Simulation summary

LaAuCd (space group P-62m)
functional: PBEsol
net moment: 0.00 μB/atom

Ho₆OsO₁₂ (space group R-3)
functional: r²SCAN
remark: 4f levels left out
theoretical least direct gap: 0.26 eV

Zn₂Zr₃O₈ (space group P6₃mc), (0001)-oriented surface
functional: r²SCAN
remark: may be polar
surface energy: 0.59 J/m2

hatchite (TlAgPbAs₂S₅)
functional: r2SCANh
electronic permittivity: 7.22
lowest optical vibration at Γ: 20 cm⁻¹
highest vibration at Γ, with the longitudinal shift: 387 cm⁻¹

Zr2AsSe (space group R3m)
functional: r²SCAN
bulk modulus: 118 GPa

Hf₂CN (space group R-3m)
functional: r²SCAN
bulk modulus: 264 GPa

Mg₂ZrO₄ (space group C2/m)
functional: Boltzmann equation in r2SCAN
share of the lattice thermal conductivity that is tunnelling between modes at 300 K by the Boltzmann equation in r2SCAN: 2.78 %
ratio of the best direction's lattice thermal conductivity to the worst's at 300 K by the Boltzmann equation in r2SCAN: 1.93
lattice thermal conductivity in its worst direction at 300 K by the Boltzmann equation in r2SCAN: 8.69 W/(m K)
mean width of the phonons, as a share of their frequency, at 300 K by the Boltzmann equation in r2SCAN: 2.11 %
mean lattice thermal conductivity in r2SCAN at 300 K: 13.2 W/(m K)

V₄O₉ (space group Pnma)
functional: r2SCAN+U
remark: the magnetic order is undecided
largest atomic moment: 0.68 μB
magnetisation: 0.15 T
size of the spin polarisation at Fermi level: 100 %
lead of parallel spins over the best other order: 3 meV per magnetic atom

Cu₂ZnGeTe₂S₂ (space group C2)
functional: r²SCAN
theoretical band gap: 0.38 eV

RbLiZnS2 (space group I-4m2)
functional: r²SCAN
electronic permittivity by r2SCAN: 4.13

Sc₂ZrN₃ (space group Immm)
functional: r²SCAN
least plasma energy over polarisations: 5.47 eV
ratio of the second-greatest to the greatest of the three principal plasma energies: 1
share of sunlight that a flat surface absorbs: 41 %
transmittance of daylight through a film 10 nm thick: 94 %
plasmonic quality −ε1/ε2 at 633 nm: 1.20
reflectance at 633 nm: 51 %

Zn2TeSe (space group P-4m2)
functional: r2SCAN+rVV10
electrons' distance to the next band at their edge: 1.54 eV
holes' least distance to the next band, among the states near their edge: 0.00 eV
hole mass in the lightest direction: 0.43 mₑ
hole mass in the heaviest direction: 0.62 mₑ
distance from the holes' edge to the other spin's: 0.00 eV
holes' distance to the next band at their edge: 0.00 eV

Sr₃Sn₂O₇ (space group Cmcm)
functional: r²SCAN
volume: 14.2 Å³/atom
lab value: volume 14.12 Å³/atom (diffraction)

HgBeS₂ (space group I-42d)
functional: r2SCAN+rVV10, harmonic
lowest optical phonon at Γ (negative if imaginary) by r2SCAN: 45 cm⁻¹
highest phonon at Γ without the LO shift by r2SCAN: 533 cm⁻¹
lowest phonon among the waves that double the cell (negative if imaginary) by r2SCAN: 32 cm⁻¹
most imaginary phonon (negative, or 0 if there is none) by r2SCAN: 0 cm⁻¹
top of the phonon spectrum by r2SCAN: 577 cm⁻¹
mean phonon frequency by r2SCAN: 269 cm⁻¹

ScSi (space group Pnma)
functional: r²SCAN
shear modulus: 80 GPa
Young's modulus: 192 GPa

PbGe₃ (space group P-4m2)
functional: r2SCAN+rVV10
bulk modulus: 55 GPa